r²SCAN+rVV10 gives AgIn2SbTe2 in Cm an average volume per atom of 34.0 Å3/atom.

r²SCAN gives TaAu2 in Immm an average volume per atom of 17.1 Å3/atom.

r²SCAN+rVV10 gives YAl3Ge3 in R-3 an average volume per atom of 21.7 Å3/atom.

r²SCAN gives Sr5Pt2Zn5 in C2/m an average volume per atom of 27.3 Å3/atom.

DFT-LDA gives Ta2W5 in R-3m an average volume per atom of 15.8 Å3/atom.

r²SCAN gives PuReB2 in Pnma an average volume per atom of 12.7 Å3/atom.

HSE predicts that FeSiAsO6 in P-31c has an average volume per atom of 9.1 Å3/atom.

r²SCAN gives Ag5Au4Zn2 in C2/m an average volume per atom of 16.8 Å3/atom.

r²SCAN gives ScTa5C5 in C2/m an average volume per atom of 12.1 Å3/atom.

r²SCAN predicts that ZrPt5Si in P4/mmm has an average volume per atom of 15.9 Å3/atom.

HSE predicts that cubic PbTiO3 has an average volume per atom of 12.1 Å3/atom. As measured, PbTiO3 (P4mm) has a volume of 12.63 Å³/atom (diffraction).

r²SCAN+rVV10 gives Hg7Cd24InSe32 in P-43m an average volume per atom of 28.7 Å3/atom.

r²SCAN predicts that Co7Al3 in C2/m has an average volume per atom of 11.4 Å3/atom.

r²SCAN gives K2Zn3Se4 in Ibam an average volume per atom of 25.8 Å3/atom.

r²SCAN+rVV10 predicts that PdTe7Se32 in P1 has an average volume per atom of 31.3 Å3/atom.

r²SCAN predicts that Hf3BSe3 in P2_1/m has an average volume per atom of 20.1 Å3/atom.

r²SCAN gives KAu2Cd4 in I4/mmm an average volume per atom of 22.1 Å3/atom.

r²SCAN0 predicts that Ba8MnZr7O24 in Pm-3m has an average volume per atom of 14.3 Å3/atom.

HSE predicts that BaY2PdO5 in P4/mbm has an average volume per atom of 13.8 Å3/atom. Experiment gives it a volume of 13.78 Å³/atom (diffraction).

r²SCAN+D4 predicts that SbSe in P-3m1 has an average volume per atom of 28.3 Å3/atom.

r²SCAN predicts that La2NiSi2 in C2/m (NSP calculation) has an average volume per atom of 21.9 Å3/atom.

r²SCAN gives Sc4C3 in I-43d an average volume per atom of 13.3 Å3/atom.

r²SCAN+rVV10 gives Zr4BN2 in Cmcm an average volume per atom of 14.2 Å3/atom.

r²SCAN gives Ti(SO3)2 in P-3 (NSP calculation) an average volume per atom of 14.0 Å3/atom.

r²SCAN+rVV10 gives BaLu2Se4 in Pnma an average volume per atom of 27.4 Å3/atom. In the lab, it shows a volume of 27.54 Å³/atom (293 K, diffraction).

HSE predicts that pyrochlore Er2Ge2O7 has an average volume per atom of 10.8 Å3/atom. As measured, Er2Ge2O7 (P41212) has a volume of 12.88 Å³/atom (diffraction).

r²SCAN gives half-Heusler MgPdSb an average volume per atom of 20.8 Å3/atom.

r²SCAN gives Gd2Cu2Tl in P4/mbm an average volume per atom of 21.8 Å3/atom.

r²SCAN+rVV10 gives Cu4HfTe4 in R3m an average volume per atom of 23.6 Å3/atom.

r²SCAN gives Sc4Zn3Al in R-3m an average volume per atom of 18.7 Å3/atom.

r²SCAN+D4 gives Bi3AsTe6 in Cm an average volume per atom of 33.9 Å3/atom.

r²SCAN predicts that Sr2LaTa3O11 in Immm has an average volume per atom of 14.3 Å3/atom. In experiments on Sr2LaTa3O11 (Immm), the volume is 13.71 Å³/atom (diffraction).